DFT results

* tetragonal YNi<sub>2</sub>B<sub>2</sub>C (space group #139), biaxially strained by +1.5% in the (110) plane: MACE-MPA-0 (machine-learned potential) V/N 11 Å^3/atom
* orthorhombic Au<sub>2</sub>Pd<sub>2</sub>SnSb (space group #25): DFT (PBEsol) V/N 21 Å^3/atom
* rhombohedral NiTiCl<sub>6</sub> (space group #146), biaxially strained by -1.5% in the (0001) plane: rev-vdW-DF2 V/N 22 Å^3/atom
* NiZn4 (space group I4/mmm): DFT (PBEsol) V/N 16 Å^3/atom
* hexagonal K<sub>6</sub>FeO<sub>4</sub> (space group #186): PBE+U V/N 21 Å^3/atom
* rhombohedral Sb (space group #166), biaxially strained by -2% in the (10-10) plane: PET-OMat-S (machine-learned potential) V/N 31 Å^3/atom; vs experiment: unstrained Sb (R-3m): volume 30.20 Å³/atom (diffraction)
* rhombohedral ZnSiN<sub>2</sub> (space group #160): PET-MAD-S 1.6+D3(BJ) (machine-learned potential) V/N 10 Å^3/atom
* orthorhombic Li<sub>2</sub>CdCoF<sub>7</sub> (space group #46): PBE+U V/N 13 Å^3/atom
* hcp Ag (space group P63/mmc), -1.5% biaxial strain in the (0001) plane: PBE+D3(BJ) V/N 17 Å^3/atom; vs experiment: unstrained Ag (P63/mmc): volume 17.81 Å³/atom (diffraction)
* TiMoGe2 (space group P-6m2), +1.6% biaxial strain in the (0001) plane: DFT (PBE) V/N 16 Å^3/atom
* orthorhombic Ga<sub>3</sub>PAsBi (space group #44): DFT-LDA V/N 24 Å^3/atom
* trigonal MgZn<sub>5</sub>O<sub>6</sub> (space group #156), -1% [1-100] uniaxial strain: DFT (PBEsol) V/N 12 Å^3/atom
* In3GaAs4 (space group R3m), +3.6% uniaxial strain along [0001]: DFT (PBE) V/N 29 Å^3/atom
* wurtzite MgO, biaxially strained by +0.75% in the (0001) plane: DFT (PBE) V/N 12 Å^3/atom; vs experiment: unstrained MgO (Fm-3m): volume 9.34 Å³/atom (296 K, diffraction)
* cubic C (space group #227), biaxially strained by -1% in the (001) plane: PBE+D3 V/N 6 Å^3/atom; vs experiment: unstrained C (Fd-3m): volume 5.67 Å³/atom (313 K, diffraction)
* orthorhombic HfZrV<sub>2</sub>Si<sub>4</sub> (space group #25): PET-OMat-S (machine-learned potential) V/N 16 Å^3/atom